DFT results

Experiment gives unstrained Ga2PAs (alloy, F-43m) a band gap of 2.0 eV (300 K). When Ga2PAs (P3m1, No. 156) (on the lattice of In2PAs) is calculated with PBE0 (remark: doubtful: the run may have ended in a false, metastable or unconverged electronic or spin state), the calculated band gap is 0.3 eV.